Calculated properties

crystal  symmetry  system  theory  result  experiment
FeCr₂S₄  No. 12  -  r2SCAN  lattice constant a 11.66 Å; lattice constant b 3.168 Å; lattice constant c 5.696 Å; density 5.040 g/cm³; mean distance to the nearest neighbour 2.239 Å; β of the conventional cell 115.6 °  a = 12.84, b = 3.44, c = 5.94 Å (X-ray diffraction, on the paper's own axes), density 4.09 g/cm³ (zolenskyite)
Sc₃Cu₂Al₇  No. 12  Ge on the Al site (6-fold site), 1 out of 21  r2SCAN  lattice constant a 9.181 Å; lattice constant b 5.301 Å; lattice constant c 8.790 Å; mean distance from the doped site to its 6 nearest neighbours 2.674 Å; change in volume per atom -0.289 %  -
Pt₅Zn₂Al  No. 55  Au on the Pt site (next to 1 Al, 7 Pt and 4 Zn), 1 out of 20  r2SCAN  lattice constant a 5.418 Å; lattice constant b 10.68 Å; lattice constant c 4.031 Å; mean distance from the doped site to its 12 nearest neighbours 2.785 Å; change in volume per atom 0.471 %  -
Sn₅HgSe₆  No. 12  -  r2SCAN  lattice constant a 7.308 Å; lattice constant b 12.68 Å; lattice constant c 7.309 Å; density 6.588 g/cm³; mean distance to the nearest neighbour 2.958 Å; β of the conventional cell 109.3 °  -
Ti2MnF9  P-3m1  Zr substituting for Ti, 25% Zr  r2SCAN  lattice constant a 5.676 Å; lattice constant c 6.882 Å; mean distance from the doped site to its 6 nearest neighbours 2.015 Å; change in volume per atom 4.293 %  -
Mn4Co5Ga  P4/mmm  -  PBEsol  lattice constant a 2.821 Å; lattice constant c 14.02 Å  -
CsTlCdTiO4  I-4  -  HSE06  lattice constant a 6.086 Å; lattice constant c 8.360 Å; density 6.023 g/cm³; mean distance to the nearest neighbour 2.145 Å; mean distance from Cs to its 4 nearest neighbours 3.055 Å; mean distance from Tl to its 4 nearest neighbours 2.817 Å  -
Ga₃Al₅N₄P₄  No. 6  Ge on the Ga site (next to 3 N and 1 P), 1 out of 6  r2SCAN  lattice constant a 6.343 Å; lattice constant b 3.474 Å; lattice constant c 11.25 Å; mean distance from the doped site to its 4 nearest neighbours 2.333 Å; change in volume per atom 1.808 %  -